DFT results

| crystal | symmetry | method | remark | highest-frequency Γ mode without LO–TO splitting [cm⁻¹] | measured |
|---|---|---|---|---|---|
| SrTl | Pm-3m | PBE | without LO-TO splitting | 86 | - |
| AlN (aluminum nitride) | P6₃/mmc | MEAM (force field) | without LO-TO splitting | 717 | AlN (F-43m): highest zone-centre phonon 646 cm⁻¹ (film, infrared spectroscopic ellipsometry) |